Crystal	Symmetry	Case	lab value	Method	Remark	Result
TaSe2	P63/mmc	sheet, 2 layers	-	LDA	-	electronic density of states at the Fermi level N(EF) 0.900 states/eV per atom
GaAl3O6	R3	-	GaAl3O6 (alloy, R-3c): band gap 7.88 eV (film, XPS energy-loss onset)	GW (G0W0@PBE)	-	calculated bandgap energy 7.4 eV
TiPt3SSe7	Pm	neutral Pt vacancy (next to 2 S and 4 Se), 24-atom cell	-	PBE+D3(BJ)	-	average DOS within approximately ±0.4 eV of the Fermi level 0.357 states/eV per atom
AlB5N6	R3	Si substituting for N (site 1 of 4), 1 in 24	-	PBEsol	-	energy of substitution 11.1 eV
tetragonal Na6PbO5	I4mm	cadmium on the sodium site (Cd_Na) (4-fold site), 16.7% Cd	-	r2SCAN	doubtful	total spin moment ms of the cell 0.468 μB; maximum local spin moment 0.073 μB
VPd3Ni2Si3	Amm2	-	-	PBE	-	magnetic moment 0.1 Bohr magnetons per atom
trigonal ZnI2O6	P3	2D sheet, 1 layer	-	PBE+D3(BJ)	-	energy of cleavage 0.8 J/m^2
Zn2SSe	P-4m2	neutral Se vacancy, 32-atom cell, from the pure elements	-	LDA	doubtful: it includes the strain energy of another functional's geometry	ΔEf 3.8 eV
ST12 Ge(001)	-	7.1 Å film, hydrogen-capped	-	HSE06	-	ionization potential 5.6 eV
tetragonal ordered Ga0.2Al0.8As(100)	I-4	9.0 Å film	-	HSE06	-	calculated bandgap energy 1.1 eV
PbFCl-type BaFI(100)	-	11.5 Å film	-	PBEsol	-	EA 1.5 eV
orthorhombic TiPtSi2	Pmn21	-	-	PBEsol	-	average DOS within approximately ±0.2 eV of the Fermi level 0.365 states/eV per atom
tetragonal Mg3SSe2(100)	I-4m2	4.1 Å film	-	PBE+D3(BJ)	-	ionization potential 6.2 eV
4H-PbI2	P63mc	bismuth on the lead site (Bi_Pb), 1 in 8	-	PET-OMat-S+D3(BJ) (machine-learned potential)	-	energy of substitution 1.4 eV
CsSc3Au2Te6	C2/m	(110) surface, 4.0 Å film	-	optB88-vdW	doubtful: it includes the strain energy of another functional's geometry	E_surf 0.5 J/m^2
cubic ordered Li2Zn0.5Cd0.5Cl4	F-43m	-	-	PBEsol	-	transverse elastic wave velocity in the polycrystal 2.110 km s⁻¹; elastic Debye temperature θD 258.9 K